DFT results

formula; symmetry; case; lab value; functional; remark; volume per atom [Å³ per atom]
InGa3Al2N6; Cm; -1.5% biaxial strain in the (001) plane; -; DFT-LDA; -; 11.2
tetragonal La2ScAlSe6; P4/mmm, no. 123; -; -; r²SCAN; -; 25.2
orthorhombic NiPdGe2; Pmn21, no. 31; -1.5% equibiaxial strain in (001); -; r²SCAN; -; 14.6
GeSi5; C2/m; -1% uniaxial strain along [001]; -; GGA-PBEsol; -; 20.4
Mg5ZnO6; Cmmm; -; -; MACE-MPA-0 (machine-learned potential); -; 9.7
HfSTe; R3m; -; -; r²SCAN; -; 27.6
rock-salt CaS; Fm-3m; +2.4% biaxial strain in the (111) plane; unstrained CaS (Fm-3m): volume 23.03 Å³/atom (diffraction); GGA-PBE; -; 24.0
cubic TiLi2Al; Fm-3m, no. 225; -; -; RPBE; -; 15.5
monoclinic Pb4GeSn3; P2, no. 3; -; -; PET-OMat-S (machine-learned potential); -; 38.3
monoclinic Er4Co2InGe4; C2/m, no. 12; -; -; GGA-PBE; -; 19.5
trigonal SnMoS2Te2; P3m1, no. 156; -; -; rev-vdW-DF2; -; 23.4
monoclinic Bi4Te3SSe2; Pm, no. 6; uniaxial strain ∥ [001]: -2%; -; PBE+D3(BJ); -; 30.2
monoclinic NaInI2O6; Pc, no. 7; -; -; GGA-PBEsol; doubtful: the cell's symmetry or starting geometry may have kept it from a lower structure; 21.5
orthorhombic CdZn3S2Se2; Cmm2, no. 35; +2.4% equibiaxial strain in (100); -; GGA-PBE; -; 23.9
rhombohedral WZr4C5; R-3m, no. 166; -; -; GGA-PBEsol; -; 12.1
cubic HfAu; Pm-3m, no. 221; -; -; GGA-PBEsol; -; 19.0